Crystal & Symmetry & Case & Method & Remark & Result & measured \\
\hline
CoICl & I212121 & - & r2SCAN+U & - & density 3.64 g/cm³; energy above competing phases 18 meV/atom & - \\
BaSrMn2O6 & Fm-3m & - & r2SCAN+U & - & volume 11.5 Å³/atom & - \\
Li2Pb2S3 & C2/c & - & HSE06 & - & computed band gap 1.51 eV & - \\
IrSeBr & F-43m & - & HSE06 & - & computed band gap 1.95 eV & - \\
HgO & Pbcm & - & r2SCAN+rVV10 & - & computed band gap 1.77 eV & HgO (Pnma): band gap 2.19 eV (photoconductivity) \\
Li2VAs2 & P-3m1 & - & r2SCAN & the magnetic order is undecided & net magnetic moment 0.26 μB/atom & - \\
Cs2SiF6 & P-3m1 & - & r2SCAN & - & volume 17.4 Å³/atom & Cs2SiF6 (Fm-3m): volume 19.52 Å³/atom (diffraction) \\
LiVN2 & Pna2_1 & start: r²SCAN & G0W0 from r2SCAN & - & least direct gap by G0W0 from r2SCAN 2.65 eV; excess of the least direct gap over the band gap by G0W0 from r2SCAN 0.39 eV & - \\
CoHfF6 & R-3 & - & r2SCAN+U & - & bulk modulus 12 GPa & - \\
InTaN2 & I-42d & - & r2SCAN & - & computed band gap 1.17 eV & - \\
La2ThAl3 & P6_3/mmc & - & r2SCAN & - & density 6.06 g/cm³; energy above competing phases 105 meV/atom; cohesive energy 4.43 eV/atom; states at Fermi level 0.63 per eV per atom & - \\
CrRu2Ir5 & Cmmm & - & PBE & - & density 18.00 g/cm³; energy above competing phases 56 meV/atom; cohesive energy 6.87 eV/atom; states at Fermi level 0.98 per eV per atom & - \\
Er7Ni2Te2 & Imm2 & - & PBE & - & density 9.08 g/cm³; energy above competing phases -11 meV/atom; states at Fermi level 0.79 per eV per atom & - \\
NiCoO2 & Fd-3m & - & PBE+U & the magnetic order is undecided & largest atomic moment 2.55 μB; magnetisation 0.00 T; lead of parallel spins over the best other order -83 meV per magnetic atom & - \\
LiFeS2 & Pna2_1 & - & r2SCAN & - & formation energy -0.95 eV/atom & - \\
Tl3Al2F9·2H2O & C2 & - & r2SCAN & - & density 5.32 g/cm³; energy above competing phases 23 meV/atom; cohesive energy 4.26 eV/atom & - \\
MgFeO3 & R3 & - & r2SCAN & - & volume 9.8 Å³/atom & - \\
Zr2TcAl3 & P6_3/mmc & - & r2SCAN & - & net magnetic moment 0.00 μB/atom & - \\
BaMn2H2 & C2/m & - & r2SCAN & - & net magnetic moment 0.00 μB/atom & - \\
NaYBeF6 & P-6 & - & r2SCAN & - & formation energy -3.73 eV/atom & - \\
CaV2Cl6 & P-31m & - & r2SCAN+U & - & density 2.78 g/cm³ & - \\
CoMnS2 & Pmc2_1 & element: Co & r2SCAN+U+V (U and V by linear response) & - & largest moment of an atom by r2SCAN+U+V 4.35 μB & - \\
ReCoB & P-62m & - & r2SCAN & - & bulk modulus 352 GPa & - \\
Na4Rh8Sn3 & Pm-3m & no spin & r2SCAN & - & volume 17.3 Å³/atom & - \\